Calculated properties

With PET-OMat-S+D3(BJ) (machine-learned potential), we obtain for Mg3NSb in Pm-3m a volume of 16.1 Å3/atom.
Experiment gives HgS (F-43m) a volume of 25.05 Å³/atom (diffraction). Calculations on HgS in No. 136 with mBEEF yield a volume of 27.5 Å3/atom.
With DFT-PBEsol, we obtain for Bi₄PtNi₃La₄ in No. 215 a volume of 25.0 Å3/atom.
With r2SCAN+SOC, we obtain for SnGe₅Se₅Te in No. 156 (external pressure of 1 GPa) a volume of 24.4 Å3/atom.